First-principles data

DFT (PBE) run on rock-salt NaCl finished: average volume per atom = 23.1 Å^3/atom [experiment: volume = 22.43 Å³/atom (diffraction)]
r2SCAN meta-GGA run on InGaSSe, ultrathin sheet, -1% equibiaxial in-plane strain finished: EA = 3.99 eV